{"compound": "Rb2H2Te", "space_group": "C2/c", "system": "(010) surface, 5.9 Å film", "method": "PBEsol", "ionization potential [eV]": 3.37}
{"compound": "monoclinic HgKS(001)", "space_group": "C2/m, no. 12", "system": "film thickness 21.3 Å", "method": "PBE0@PBE", "ionization potential [eV]": 3.85}
{"compound": "RbLiSnF6", "space_group": "P312", "system": "(11-20) surface, 10.8 Å film", "method": "HSE12", "ionization potential [eV]": 8.59}
{"compound": "monoclinic BiLaO2Se(010)", "space_group": "P21/m, no. 11", "system": "film thickness 4.1 Å", "method": "r2SCAN+D4", "ionization potential [eV]": 4.82}
{"compound": "orthorhombic ordered AgTe0.5S0.5(100)", "space_group": "Cmc21, no. 36", "system": "film thickness 8.9 Å", "method": "HSE06", "ionization potential [eV]": 5.39}
{"compound": "tetragonal As2BaMg2(100)", "space_group": "I4/mmm, no. 139", "system": "film thickness 17.2 Å", "method": "LAK", "ionization potential [eV]": 4.00}
{"compound": "PtSSe3Zr", "system": "Sn substituting for Zr in a sheet, 1 of 6 replaced", "method": "PBEsol", "remark": "doubtful", "ionization potential [eV]": 5.47}
{"compound": "rhombohedral ordered Cd0.5Hg0.5O(11-20)", "space_group": "R-3m, no. 166", "system": "film thickness 5.2 Å", "method": "TPSS", "ionization potential [eV]": 5.23}
{"compound": "monoclinic AlAs2Ga5P4(010)", "space_group": "Cm, no. 8", "system": "film thickness 5.8 Å", "method": "optB88-vdW", "ionization potential [eV]": 5.54}
{"compound": "monoclinic Cu3La2O6Y(110)", "space_group": "C2/m, no. 12", "system": "film thickness 3.6 Å", "method": "LDA", "ionization potential [eV]": 4.45}
{"compound": "monoclinic GaInTe3(010)", "space_group": "P21/c, no. 14", "system": "film thickness 8.1 Å", "method": "PBEsol", "ionization potential [eV]": 5.23}
{"compound": "tetragonal HgO2Rb2(110)", "space_group": "I4/mmm, no. 139", "system": "film thickness 8.7 Å", "method": "HSE12s+SOC", "ionization potential [eV]": 4.88}
{"compound": "rhombohedral CdInPSe(11-20)", "space_group": "R3m, no. 160", "system": "film thickness 8.4 Å", "method": "vdW-DF", "ionization potential [eV]": 5.58}
{"compound": "monoclinic As4Ba3Si2(001)", "space_group": "C2/c, no. 15", "system": "film thickness 9.7 Å", "method": "r2SCAN", "ionization potential [eV]": 3.84}
{"compound": "trigonal CdCl6InRb(11-20)", "space_group": "P312, no. 149", "system": "film thickness 10.0 Å", "method": "LDA", "ionization potential [eV]": 7.33}
{"compound": "MgZrTiO5", "space_group": "C2/m", "system": "(001) surface, 10.2 Å film", "method": "r2SCAN", "ionization potential [eV]": 5.98}
{"compound": "CaBiS2Br", "space_group": "C2/m", "system": "(010) surface, 6.0 Å film", "method": "r2SCAN", "ionization potential [eV]": 5.64}
{"compound": "monoclinic O8Pb2Ti3(110)", "space_group": "C2/m, no. 12", "system": "film thickness 5.3 Å", "method": "HISS", "ionization potential [eV]": 6.96}
{"compound": "ceria (CeO2)", "space_group": "Fm-3m", "system": "(111) surface, 9.3 Å film", "method": "optB88-vdW", "ionization potential [eV]": 6.44, "lab value": "CeO2 (Fm-3m): ionisation energy 7.7 eV (film, (111) face, photoelectron spectroscopy)"}
{"compound": "Y2CI2", "space_group": "P-3m1", "system": "sheet, 1 layer", "method": "rVV10", "ionization potential [eV]": 5.23}
{"compound": "monoclinic BrF2HgRb(110)", "space_group": "P21/m, no. 11", "system": "film thickness 7.8 Å", "method": "HISS", "ionization potential [eV]": 8.15}
{"compound": "Cu2CdSiS2Se2", "space_group": "Fmm2", "system": "(110) surface, 5.5 Å film", "method": "HISS", "ionization potential [eV]": 6.91}
{"compound": "Sr2AsCl", "space_group": "R-3m", "system": "(11-20) surface, 8.9 Å film", "method": "PBEsol", "ionization potential [eV]": 3.58}
{"compound": "RbCaBrI2", "space_group": "P21/m", "system": "(010) surface, 4.6 Å film", "method": "GAM", "ionization potential [eV]": 6.29}